Calculated properties

Formula	Space group	Case	Theory	Result	observed
Ta2NbN3 (tantalum niobium nitride)	No. 38	(0 1 0) surface, 4.4 Å film	PBEsol	average nearest-neighbour interatomic distance 2.102 Å; slab thickness between the outermost nuclei 2.772 Å; shortest interatomic distance d_min 2.047 Å	-
rock-salt ZnS	No. 225	-	LDA	atomic volume 15.3 Å³ per atom	ZnS (10-layer polytype, P63mc): volume 19.76 Å³/atom (diffraction)